Calculated properties

| Formula | Space group | System | Theory | Volume per atom [Å³/atom] | measured |
|---|---|---|---|---|---|
| Hf3O8Sn | I-42m, tetragonal | - | HSE06 | 11.0 | - |
| AuBa2In3 | Cm, monoclinic | at p = 8 GPa | LDA | 25.0 | - |
| ordered SnS1.5Se0.5 | Ima2, orthorhombic | -2% biaxial strain parallel to (001) | r2SCAN | 23.8 | - |
| ordered Ga0.4Al0.6P | I-4m2, tetragonal | at p = 3 GPa | GFN1-xTB (tight binding) | 21.0 | - |
| In3GaSe2S2 | R3m | at 6 GPa | HSE06+D3(BJ) | 22.7 | - |
| Au2F8Mg | C2/m, monoclinic | - | SevenNet-l3i5+D3(BJ) (machine-learned potential) | 14.1 | Au2F8Mg (P21/c): volume = 14.02 Å³/atom (diffraction) |
| Be4Br6ICl | P1 | - | rVV10 | 27.0 | - |
| Cl2INZn3 | Pm, monoclinic | - | r2SCAN+rVV10 | 21.3 | - |